Computed values

Compound & Space group & Case & Method & Remark & Total magnetic moment per atom [μB/atom] & lab value \\
\hline
Cr3CoTe8 & C2/m & - & rVV10 & - & 0.64 & - \\
CsVSe2 & C2/c & (001) surface, 10.6 Å film & HSE & - & 0.38 & - \\
MnAsS₄ & C2/m, No. 12 & - & HSEsol & - & 0.38 & - \\
CoCuCrS₄ & P222, No. 16 & - & rVV10 & - & 0.28 & - \\
(110) Ti₂MnFe surface & Fm-3m, No. 225 & 8.3 Å thick film & LDA & - & 0.38 & - \\
CoCu2Al2 & I4/mmm & - & PBEsol+SOC & - & 0.29 & - \\
Ti2Co & - & (001) film, about 10 Å thick ({100} on the underlying cubic axes), with Nb for the outermost Ti & r²SCAN & - & 0.76 & - \\
CuCoCl₃I & P1, No. 1 & - & GGA-PBEsol & - & 0.66 & - \\
(110) Ra₂LaOsO₆ surface & Fm-3m, No. 225 & 6.1 Å thick film & HSEsol & not the ground state & 0.30 & - \\
(001) perovskite GdTiO₃ surface & - & 8.0 Å thick film & GGA-PBEsol & - & 1.47 & - \\
Fe₃Pt & I4/mmm, No. 139 & - & HSE & doubtful: the run may have ended in a false, metastable or unconverged electronic or spin state & 2.39 & Fe0.75Pt0.25 (Pm-3m): saturation moment per atom 2.15 μB \\
Fe₃Co₂NiGe₃ & Amm2, No. 38 & - & r²SCAN & - & 1.03 & - \\
TbH₂O₂Cl & P2₁/m, No. 11 & - & r²SCAN & not the ground state & 1.00 & - \\
FeCoNi3Pt3 & C2/m & - & r²SCAN & - & 1.16 & - \\
DySBr & Pmmn, No. 59 & - & r²SCAN+D3(BJ) & - & 1.67 & - \\
Sc3CoCu2 & Cmmm & - & GGA-PBEsol & - & 0.02 & - \\